{"formula": "Sr3Cr2O8", "sg": "R-3m", "xc": "r²SCAN+U", "spin magnetic moment μS on the chromium atom [μB]": 0.78}
{"formula": "CuHg(SeO3)2", "sg": "P21/c", "xc": "revTPSS", "remark": "in its own antiferromagnetic order", "net magnetization [μB/atom]": 0.0}
{"formula": "Pb3Bi(PO4)3", "sg": "Cc", "xc": "r²SCANh", "ΔEf [eV per atom]": -2.1}
{"formula": "full-Heusler SnTiNi₂", "xc": "optB86b-vdW", "ΔEf [eV per atom]": -0.5, "measured": "formation enthalpy -187 kJ/mol, or -0.485 eV/atom (298 K, direct reaction calorimetry)"}
{"formula": "skutterudite cobalt triarsenide", "xc": "vdW-DF3-opt2", "remark": "without LO-TO splitting", "highest-frequency Γ mode without LO–TO splitting [cm⁻¹]": 312}
{"formula": "orthorhombic ScSI", "sg": "No. 59", "xc": "r²SCANh", "mean atomic volume [Å^3/atom]": 31}
{"formula": "orthorhombic VAgRb₂S₄", "sg": "No. 70", "case": "on the r2SCAN+rVV10 structure", "xc": "HSE", "computed E_gap [eV]": 2.4}
{"formula": "orthorhombic CsScSe₂O₆", "sg": "No. 62", "case": "on the r2SCAN structure", "xc": "G0W0@PBE", "computed minimum direct band gap [eV]": 7.01, "measured": "optical gap 5.2 eV (298 K, UV-vis diffuse reflectance)"}